Simulation summary

r²SCAN run on MnTe (space group P6_3/mmc, #194) finished: atomic volume = 24 A^3/atom [lab value: volume 25.20 Å³/atom (diffraction)]